1. BiGaSe2Te (P3m1): rev-vdW-DF2 atomic volume 27 Å^3/atom
2. Co3B (I-42m): DFT (r2SCAN) atomic volume 9 Å^3/atom; vs experiment: Co3B (Pnma): volume 9.54 Å³/atom (diffraction)
3. Hg3Ni4Ge (Fmmm): DFT (r2SCAN) atomic volume 15 Å^3/atom
4. Hg2AlGa3Se4Te4 (C2): hybrid DFT (HSE06) atomic volume 30 Å^3/atom
5. GaCdAgTe3 (Cm): hybrid DFT (HSE06) atomic volume 32 Å^3/atom
6. Y2TeSe2 (C2/m): PET-MAD-S 1.6 (machine-learned potential) atomic volume 31 Å^3/atom
7. Pd2NiTe6 (P-31m): DFT (r2SCAN) atomic volume 25 Å^3/atom
8. CuIrRu (P4/nmm): r²SCAN+D3(BJ)-ATM atomic volume 13 Å^3/atom
9. BaSr4Au2O8 (I4/mmm): DFT (r2SCAN) atomic volume 16 Å^3/atom
10. CdCN2 (C2/m): PET-OMat-S (machine-learned potential) atomic volume 14 Å^3/atom; vs experiment: CdCN2 (R-3m): volume 13.10 Å³/atom (diffraction)
11. ZnAg4La5 (P4/mmm): DFT (PBEsol) atomic volume 26 Å^3/atom
12. RhGaSe3 (P21/m): HSE06+D3 atomic volume 23 Å^3/atom